Computed values

[GGA-PBEsol] Cs₂HgInBr₆ (Fm3̄m), at 1.5 GPa: lattice constant a = 10.97 Å, ρ = 5.342 g/cm^3, average nearest-neighbor distance = 2.936 Å, ⟨d⟩ from the Hg site to its 6 NNs = 2.796 Å
[PBE+U] Na4MgMn3F12 (Cmmm): formation energy from the elements = -3.04 eV atom⁻¹
[optB88-vdW] GeO₂ (C2/c): volume per atom = 15.0 Å3/atom [observed: GeO2 (P42/mnm): volume 9.26 Å³/atom (diffraction)]
[GGA-PBEsol] Si₂GeO₆ (C222), +1.6% biaxial strain in the (001) plane, other dimensions held: strain-induced change in total energy = 5.095 meV per atom, ⟨σ_∥⟩ (tension positive) = 3.822 GPa